Calculated properties

Mo5NiGe2 [I4/mcm, tetragonal]; r²SCAN; computed energy band gap: 0.00 eV
BiZnO3 [R-3, rhombohedral], no spin; r²SCAN; formation enthalpy: -1.25 eV per atom
yttrium carbonate [Cm, monoclinic]; HSE; computed minimum direct energy gap: 6.75 eV; mass density: 3.59 g/cc; energy relative to competing phases: 66 meV/atom
GePH [P3m1, trigonal]; a calculation of masses (PBEsol's bands fitted to HSE06's, with spin-orbit coupling); assured conduction-band density of states effective mass at the HSE06 level: 1.18 m₀
Ba3Al4Ge4 [Immm, orthorhombic]; r²SCAN, for the best-conducting or the mean polarisation; energy of the lowest-lying plasmon mode for the most conducting or the mean polarization: 12.25 eV
Bi3Se2S2Cl [C2/m, monoclinic]; HSE; computed minimum direct energy gap: 1.51 eV
Cs3Pt2Ge2Br [Pmmn, orthorhombic]; r²SCAN+rVV10; magnetic moment: 0.00 μB/atom
TaTc [Pm-3m]; r²SCAN; mass density: 14.52 g/cc; energy relative to competing phases: -181 meV/atom; atomisation energy per atom: 7.69 eV per atom; DOS at EF: 0.21 per eV per atom
Ba2CaGa6 [P6/mmm, hexagonal]; r²SCAN; mass density: 5.02 g/cc; energy relative to competing phases: 16 meV/atom; atomisation energy per atom: 3.15 eV per atom; DOS at EF: 0.35 per eV per atom
3R-silver chromite; r²SCAN+U; mass density: 6.63 g/cc; energy relative to competing phases: -78 meV/atom; vs observed: density 6850 kg/m³, or 6.85 g/cm³
HfTaTe6 [Pm, monoclinic]; r²SCAN+rVV10; mass density: 8.31 g/cc; energy relative to competing phases: 41 meV/atom; atomisation energy per atom: 4.27 eV per atom; DOS at EF: 0.24 per eV per atom
CsNdHgSe3 [Cmcm, orthorhombic]; PBEsol, harmonic; PBEsol average force constant of cesium: 21 N/m
TeICl [P21/m, monoclinic]; optB86b-vdW; computed minimum direct energy gap: 0.61 eV
LaTe [P63/mmc]; r²SCAN+rVV10; formation enthalpy: -1.76 eV per atom; vs observed: LaTe (Fm-3m): formation enthalpy -279.2 kJ/mol (298 K, Knudsen effusion mass spectrometry)
MgTeSe [P213, cubic]; r²SCAN+rVV10; magnetic moment: 0.00 μB/atom
Pb5SiO4(PO4)2 [P21/m, monoclinic]; r²SCAN+rVV10; computed energy band gap: 3.52 eV
calcium sulfate [I41/a, tetragonal]; r²SCAN; mass density: 3.31 g/cc; atomisation energy per atom: 5.07 eV per atom; vs observed: CaSO4 (Cmcm): cohesive energy 2887.8 kJ/mol (298 K, standard enthalpy of atomisation); CaSO4 (orthorhombic, Cmcm): density 2.96 g/cm³ (298 K)
NaAs3F10 [P63, hexagonal]; r²SCAN; static relative permittivity: 7.3
Li2MnInO4 [P4/mmm]; r²SCAN; magnetic moment: 0.00 μB/atom
TaSeS [R3m, rhombohedral]; r²SCAN (remark: the magnetic order is undecided); largest site-resolved magnetic moment: 0.27 μ_B; saturation magnetic polarisation Js: 0.05 T; Fermi-level spin polarization magnitude: 30 %; E(lowest non-FM order) − E(FM): 0.0 meV per magnetic atom
Li2HfTeO6 [R3, rhombohedral]; r²SCAN; magnetic moment: 0.00 μB/atom
NaPt2Zn3 [P6/mmm, hexagonal]; GGA-PBE; mass density: 9.47 g/cc; energy relative to competing phases: -4 meV/atom; atomisation energy per atom: 3.00 eV per atom; DOS at EF: 0.22 per eV per atom
CsAcGeTe4 [P21]; r²SCAN, at 0 K, by one route; Ps: 7.3 μC/cm2
VSiB [Cmcm]; GGA-PBEsol; smallest principal value of the phonon-limited resistivity tensor at 300 K: 8.18 μΩ cm; ratio of the resistivity along the least conductive direction to that along the most conductive: 2.20; ρph(77 K) from Ziman's resistivity formula: 0.47 μΩ cm; relative temperature coefficient of the electron-phonon resistivity, d(ln ρ)/dT, at 300 K: 0.488 % per K; τ_Drude(300 K): 41.1 fs; plasma frequency (PBEsol): 3.18 eV
ordered Ba0.5Ca0.5TiO3 [R3, rhombohedral]; r²SCAN; cell volume per atom: 12.3 Å^3/atom
Li2PdPt [R3m, rhombohedral]; r²SCAN, from the optical spectrum; intraband plasma energy ħω_p: 6.58 eV
silver iodide [P63/mmc, hexagonal]; r²SCAN+rVV10; cell volume per atom: 28.3 Å^3/atom; vs observed: AgI (P6mm): volume 34.45 Å³/atom (diffraction)
ZnSnPo2 [P3m1, trigonal]; r²SCAN+rVV10; computed energy band gap: 0.18 eV
Nb4CuGe3 [I4/mcm, tetragonal]; r²SCAN; formation enthalpy: -0.43 eV per atom
Zr2VO5(PO4) [C2/m, monoclinic]; r²SCAN, of the electrons alone, at long wavelengths; refr. index: 1.950; double refraction: 0.189
arsenopyrite-type RuSbTe; optB86b-vdW; cell volume per atom: 22.3 Å^3/atom
MgSb2O6 [P42/mnm]; r²SCAN; mass density: 5.99 g/cc; energy relative to competing phases: -139 meV/atom; atomisation energy per atom: 4.60 eV per atom; vs observed: density 5.7 g/cm³ (bystromite)